First-principles data

[optB88-vdW] ordered LuTe0.5S0.5 (R3m): density of states N(E) averaged over approximately EF ± 0.2 eV = 0.170 states/eV per atom, ⟨vF⟩ = 3.400 10⁵ m/s, G_VRH = 47.68 GPa, isotropic Young's modulus in the Voigt–Reuss–Hill (VRH) scheme = 120.2 GPa, relative energy vs. the R-3m polymorph = -24.64 meV per atom, Poisson's ratio (Voigt–Reuss–Hill average) = 0.260
[r2SCAN] Sr2N2S (C2/c), on the lattice of Ca2N2S: avg. NN distance rNN = 2.024 Å, ⟨dNN⟩ (Sr site, 7-fold coordination) = 2.705 Å
[rev-vdW-DF2] ordered SnS1.5Se0.5 (P3m1), +3% biaxial strain in the (0001) plane: me* = 0.35 m0
[vdW-DF2] La2Cr2C3 (C2/m): density of states N(E) averaged over approximately EF ± 0.2 eV = 0.653 states/eV per atom
[r2SCAN] Na3MoO4 (I-42m) (remark: doubtful): harmonic mean of the directional hole effective masses = 4.754 m0
[PBEsol] NiPt3Se4 (Fmmm): mean atomic volume = 20.5 Å3/atom
[HSE06] Cs2Hg2Te3 (C2/m): calculated energy gap = 0.87 eV
[r²SCAN+D3(BJ)] C8H10N2O6 (P1), at 1.5 GPa: mean atomic volume = 8.3 Å3/atom [experimental value: C8H10N2O6 (P1) at ambient pressure: volume 9.63 Å³/atom (293 K, diffraction)]